Simulation summary

Compound & Space group & System & Functional & Result & expt. \\
\hline
ThHg2 & P63/mmc & -2.4% biaxial strain in the (10-10) plane & LAK & electronic DOS in a window of about ±0.2 eV centered on the Fermi energy 0.309 states/eV per atom & - \\
columbite titanium(IV) oxide & - & -0.5% isotropic strain within the (010) plane & DFT-PBEsol & volume per atom 10 A^3/atom & unstrained TiO2 (P42/mnm): volume = 10.40 Å³/atom (diffraction) \\